Li2CuF4 (P21/c) by PBE+D3(BJ) → computed electronic band gap 0.82 eV
B1 potassium fluoride, +1.5% uniaxial strain along [111], other dimensions held by r2SCAN → computed electronic band gap 6.83 eV; vs measured: unstrained KF (Fm-3m): band gap = 11.0 eV
orthorhombic TaFeCa₄O₈ (Cmmm, orthorhombic), on the lattice of Sr4FeTaO8 by PBEsol → computed electronic band gap 0.00 eV
monoclinic Bi₂Mg₂O₇ (C2/m, monoclinic) by PBEsol → computed electronic band gap 0.50 eV
trigonal Ge₅Si₃ (P3m1, trigonal) by r2SCAN → computed electronic band gap 0.56 eV
monoclinic Al₂GaInP₄ (Cm, monoclinic), -1.5% biaxial strain in the (001) plane by PBE → computed electronic band gap 1.33 eV
tetragonal Sn₂Rb₂O₅ (P4/mmm, tetragonal) by PBE → computed electronic band gap 0.00 eV
MoSSe (P-6m2) by HSE06@PBE → computed electronic band gap 1.18 eV; vs measured: MoSSe (P3m1): optical gap = 1.68 eV (film, 1 layer, photoluminescence)
tetragonal Mo₂W₂GeSi₇ (P4mm, tetragonal), +2.4% biaxial strain in the (001) plane, other dimensions held by WC → computed electronic band gap 0.00 eV
cubic Al₄ZnCdO₈ (F4̄3m, cubic) by PBE0 → computed electronic band gap 5.74 eV
orthorhombic ZnMg₃O₄ (Cmmm, orthorhombic) by HSE03 → computed electronic band gap 5.01 eV
cubic OsLiBa₂O₆ (Fm3̄m, cubic) by PBEsol → computed electronic band gap 0.00 eV
tetragonal hafnium(IV) silicate (HfSiO₄) (I4₁md, tetragonal), on the lattice of GeSiO4 by HSE06@PBE → computed electronic band gap 5.73 eV; vs measured: unstrained HfSiO4 (amorphous): band gap = 6.0 eV
cubic tin(IV) oxide (SnO₂) (Fd3̄m, cubic) by GLLB-SC → computed electronic band gap 4.58 eV; vs measured: SnO2 (phase not stated): band gap = 3.6 eV (macroscopic bulk)
double perovskite caesium silver antimony chloride (Fm3̄m, cubic), -2% uniaxial strain along [001] by PBE+D3 → computed electronic band gap 1.28 eV
monoclinic AlGaAs₂ (C2, monoclinic) by HSE06@PBE → computed electronic band gap 1.59 eV
rock-salt silver monochloride (Fm3̄m, cubic), +1% biaxial strain in the (001) plane, other dimensions held by GFN1-xTB (tight binding) → computed electronic band gap 1.87 eV; vs measured: unstrained AgCl (rock-salt, Fm-3m): band gap = 3.2 eV (300 K, indirect)
hexagonal Be₃TlPBi₂ (P6̄m2, hexagonal) by PBE → computed electronic band gap 0.00 eV
KLaZrO4 (P4/nmm), on the lattice of KLaTiO4 by PBEsol → computed electronic band gap 3.22 eV
α-tin(II) oxide, -3.6% biaxial strain in the (001) plane by LDA → computed electronic band gap 0.00 eV; vs measured: unstrained SnO (P4/nmm): band gap = 0.7 eV
palladium diselenide (PdSe₂), 2D sheet by PBEsol → computed electronic band gap 1.42 eV
tetragonal ZrVC₂ (P4/mmm, tetragonal) by PBEsol → computed electronic band gap 0.00 eV
monoclinic hafnium(IV) oxide by HSE06+D3(BJ) → computed electronic band gap 5.65 eV; vs measured: band gap = 5.9 eV
monoclinic GeSiO₄ (Pc, monoclinic), +0.5% uniaxial strain along [010] by HSE06@PBE → computed electronic band gap 6.10 eV
tetragonal Ni₂MnCoFe₆ (P4mm, tetragonal) by PBEsol (remark: doubtful) → computed electronic band gap 0.00 eV
InGaAsSb (Pm) by r2SCAN → computed electronic band gap 0.00 eV
tetragonal InKTe₂ (I4/mcm, tetragonal), on the lattice of TlInTe2 by HSE06@PBE → computed electronic band gap 1.70 eV
hexagonal WMoN₂ (P6̄m2, hexagonal), P-6m2 order with 12% unlike pairs by PBE → computed electronic band gap 0.00 eV
hexagonal Mg₃Au (P6̄m2, hexagonal) by PBEsol → computed electronic band gap 0.00 eV
Ag6TeSe5 (P3m1), -1.5% biaxial strain in the (0001) plane by PBE → computed electronic band gap 0.00 eV
cubic gallium mononitride by GW (G₀W₀@PBE) → computed electronic band gap 2.90 eV; vs measured: band gap = 3.23 eV (cubic, 300 K)
tetragonal lutetium orthotantalate (LuTaO₄) (P4̄m2, tetragonal), at 3 GPa by GW (G₀W₀@PBE) (remark: doubtful: the step to a band edge, which was taken from another method's bands, may not hold here) → computed electronic band gap 2.20 eV